At the AM05 level, LuZrN2 (P4/mmm) shows a lowest optical phonon at the zone centre (negative if imaginary) of 177.9 cm⁻¹.

According to BLYP, CsIO3 (R3m) (-2.4% biaxial strain in the (0001) plane) has a lowest optical phonon at the zone centre (negative if imaginary) of 66.30 cm⁻¹.

At the DFT (PBEsol) level, In2N5Sc3 (Immm, orthorhombic) ((100) plane strained biaxially by +1.5%) shows a lowest optical phonon at the zone centre (negative if imaginary) of 105.8 cm⁻¹.

According to MACE-MPA-0 (machine-learned potential), Co2GeSbZr2 (I-42d, tetragonal) has a lowest optical phonon at the zone centre (negative if imaginary) of 93.20 cm⁻¹.

According to MACE-MPA-0 (machine-learned potential), GaO2SbSe (P4mm, tetragonal) has a lowest optical phonon at the zone centre (negative if imaginary) of 57.77 cm⁻¹.

At the EAM (force field) level, FePt2Ti (I4/mmm, tetragonal) shows a lowest optical phonon at the zone centre (negative if imaginary) of 107.8 cm⁻¹.

According to PET-MAD-S 1.6 (machine-learned potential), Li2PbRaSe4 (I-42m, tetragonal) has a lowest optical phonon at the zone centre (negative if imaginary) of 52.55 cm⁻¹.

According to DFT (PBEsol), CoPd2 (C2/m) (spins ferromagnetic) has a lowest optical phonon at the zone centre (negative if imaginary) of 73.97 cm⁻¹.

At the DFT (PBEsol) level, neptunium diantimonide (P4/nmm, tetragonal) (remark: not the ground state) shows a lowest optical phonon at the zone centre (negative if imaginary) of 52.55 cm⁻¹.

According to MACE-MPA-0 (machine-learned potential), As2Ga3LiSe2 (P-4m2, tetragonal) has a lowest optical phonon at the zone centre (negative if imaginary) of 54.34 cm⁻¹.

According to r2SCAN meta-GGA, BaCa2Sn4 (Immm, orthorhombic) has a lowest optical phonon at the zone centre (negative if imaginary) of 38.24 cm⁻¹.

At the SevenNet-0 (machine-learned potential) level, C2MoSi (P-4m2, tetragonal) shows a lowest optical phonon at the zone centre (negative if imaginary) of 160.5 cm⁻¹.

At the DFT (PBEsol) level, zinc-blende magnesium telluride ((110) plane strained biaxially by +1%) shows a lowest optical phonon at the zone centre (negative if imaginary) of 233.9 cm⁻¹, a mean electronic relative permittivity of 5.585 and a long-wavelength refractive index (mean over directions) of 2.363.

At the SevenNet-l3i5 (machine-learned potential) level, Cu4MoRh (F-43m, cubic) shows a lowest optical phonon at the zone centre (negative if imaginary) of 79.53 cm⁻¹.

At the HSE06 hybrid DFT level, NbNiTa (Fmmm, orthorhombic) shows a lowest optical phonon at the zone centre (negative if imaginary) of 41.37 cm⁻¹.

At the HSE06 hybrid DFT level, Ag7Mg (Fmmm) shows a lowest optical phonon at the zone centre (negative if imaginary) of 66.83 cm⁻¹.

At the r2SCAN meta-GGA level, CoGaRuZr (F-43m, cubic) shows a lowest optical phonon at the zone centre (negative if imaginary) of 191.8 cm⁻¹.

At the DFT (PBEsol) level, IrRb4S4 (C2/m, monoclinic) (remark: not the ground state) shows a lowest optical phonon at the zone centre (negative if imaginary) of 45.17 cm⁻¹.

According to DFT (PBEsol), NaNCO (R3m) (+1.2% biaxial strain in the (0001) plane) has a lowest optical phonon at the zone centre (negative if imaginary) of 111.6 cm⁻¹, a mean electronic relative permittivity of 2.186, a long-wavelength refractive index (mean over directions) of 1.478 and a birefringence (extraordinary less ordinary index) of 0.262. Experiment gives unstrained NaNCO (R3m) a refractive index of 1.39 (powder, at 589 nm, in the basal plane, grain immersion).

According to PET-OMat-S (machine-learned potential), CoCu5Ru6 (Immm, orthorhombic) has a lowest optical phonon at the zone centre (negative if imaginary) of 72.50 cm⁻¹.

At the MACE-MPA-0 (machine-learned potential) level, CHfN4Zr4 (R3m, rhombohedral) shows a lowest optical phonon at the zone centre (negative if imaginary) of 80.08 cm⁻¹.

At the MACE-MPA-0 (machine-learned potential) level, CaCuTe2 (P4/mmm, tetragonal) shows a lowest optical phonon at the zone centre (negative if imaginary) of -63.84 cm⁻¹.

According to DFT (PBEsol), AgPd2Sn (P4/mmm, tetragonal) has a lowest optical phonon at the zone centre (negative if imaginary) of 97.14 cm⁻¹.

At the rVV10 level, C6H9BrN2Se2 (C2/c, monoclinic) shows a lowest optical phonon at the zone centre (negative if imaginary) of 20.88 cm⁻¹.